Within r²SCAN+SOC, rhombohedral Ga4BP4Sb (#160) (at 3 gigapascals) is found to have a cell volume per atom of 19 Å³/atom.

hexagonal BaRbSb (#194) was studied in r²SCAN, where its cell volume per atom equals 42 Å³/atom.

monoclinic InAlSe2 (#8) was studied in MACE-MPA-0 (machine-learned potential), where its cell volume per atom equals 25 Å³/atom.

Within r²SCAN, cubic AlNaCs2F6 (#225) is found to have a cell volume per atom of 16 Å³/atom. Experiment gives AlNaCs2F6 (R-3m) a volume of 16.46 Å³/atom (diffraction).

orthorhombic BiSc4Sb3 (#65) was studied in mBEEF, where its cell volume per atom equals 26 Å³/atom.

AlB2 (P6/mmm) (-1.2% uniaxial strain along [11-20]) was studied in MACE-MPA-0 (machine-learned potential), where its cell volume per atom equals 8 Å³/atom.

Within PBEsol, GaAlP2 (I-42d) is found to have a cell volume per atom of 20 Å³/atom.

Within SevenNet-l3i5 (machine-learned potential), orthorhombic Ru5Nb (#65) is found to have a cell volume per atom of 15 Å³/atom.

rhombohedral Ba4N2HCl (#166) was studied in optPBE-vdW, where its cell volume per atom equals 26 Å³/atom.

trigonal KNaSeS (#156) was studied in PET-MAD-S 1.6 (machine-learned potential), where its cell volume per atom equals 29 Å³/atom.

Within r²SCAN-L, CaAl2As2 (R-3m) is found to have a cell volume per atom of 23 Å³/atom.

trigonal Mo2Nb2TiN5 (#156) was studied in PET-OMAD-S (machine-learned potential), where its cell volume per atom equals 10 Å³/atom.

Within PBEsol, Na2YSbS4 (P2/m) is found to have a cell volume per atom of 22 Å³/atom.

Within optB88-vdW, BaAgGa3 (I4mm) (+2.4% biaxial strain in the (001) plane) is found to have a cell volume per atom of 25 Å³/atom.

LiAgSc2S4 (I-4) was studied in PBEsol, where its cell volume per atom equals 23 Å³/atom.

Within LAK, NbCo2Pt (Fm-3m) is found to have a cell volume per atom of 15 Å³/atom.

trigonal TiSn4S4Se6 (#156) was studied in HSE06+D3(BJ), where its cell volume per atom equals 23 Å³/atom.

tetragonal Al2InP2Sb (#119) (at 8 gigapascals) was studied in PBEsol, where its cell volume per atom equals 23 Å³/atom.

Within PET-MAD-S 1.6 (machine-learned potential), tetragonal Ag3CuCs4Po4 (#121) is found to have a cell volume per atom of 37 Å³/atom.

monoclinic Nb3TiSi8 (#8) was studied in PBEsol, where its cell volume per atom equals 15 Å³/atom.

trigonal W2S3Te (#156) (-2% uniaxial strain parallel to [11-20]) was studied in r²SCAN+rVV10, where its cell volume per atom equals 19 Å³/atom.

Within r²SCAN, Mo2CGe (R3m) is found to have a cell volume per atom of 13 Å³/atom.

Within TM, tetragonal Cu2MgB2 (#139) is found to have a cell volume per atom of 10 Å³/atom.

Within EAM (force field), orthorhombic AlAgMg (#74) is found to have a cell volume per atom of 19 Å³/atom.